[RPBE] alpha-GeTe in R3m, (11-20) in-plane biaxial strain of +3%: calculated E_gap = 0.44 eV [observed: unstrained GeTe (R3m): optical gap 0.5 eV]
[PBE] B1 LaP, +1.5% uniaxial deformation along [001], cell otherwise fixed: calculated E_gap = 0.00 eV
[PBE0@PBE] PbSb2O6 in P-31m: calculated E_gap = 3.83 eV [observed: optical gap 3.54 eV (taking the edge as indirect, at an unstated temperature, by diffuse reflectance, on a powder)]
[WC] WNbC2 in P-6m2: calculated E_gap = 0.00 eV
[r2SCAN] hcp Cd, 4 GPa: calculated E_gap = 0.00 eV [observed: Cd (P63/mmc) at ambient pressure: band gap 0 eV (a metal, no gap)]
[PBE] CdO in Fm-3m, (111) in-plane biaxial strain of +1.5%: calculated E_gap = 0.00 eV [observed: unstrained CdO (Fm-3m): band gap 0.8 eV]
[HSE06@PBE] zinc-blende CdTe in F-43m, +1.5% biaxial strain in the (001) plane, other dimensions held: calculated E_gap = 1.29 eV [observed: unstrained CdTe (F-43m): band gap 1.45 eV (298 K)]
[PBE0@PBE] defect chalcopyrite CdGa2Se4 in I-4: calculated E_gap = 2.97 eV [observed: band gap 2.43 eV]
[HSE06] rock-salt CaO in Fm-3m, +3.6% biaxial strain in the (001) plane, other dimensions held: calculated E_gap = 5.10 eV [observed: unstrained CaO (Fm-3m): band gap 7.03 eV]
[WC+SOC] In2Au in Fm-3m, +3% biaxial strain parallel to (111), zero out-of-plane strain: calculated E_gap = 0.00 eV [observed: unstrained In2Au (Fm-3m): band gap 0 eV (a metal, no gap)]
[HSE06@PBE] zincblende BP in F-43m, [111] axis strained uniaxially by -1%: calculated E_gap = 1.89 eV [observed: unstrained BP (zincblende, F-43m): band gap 2.1 eV (300 K)]
[PBE] Si2GeSn in P-4m2 (remark: doubtful: the gap is so narrow that the bands may be crossed or inverted): calculated E_gap = 0.11 eV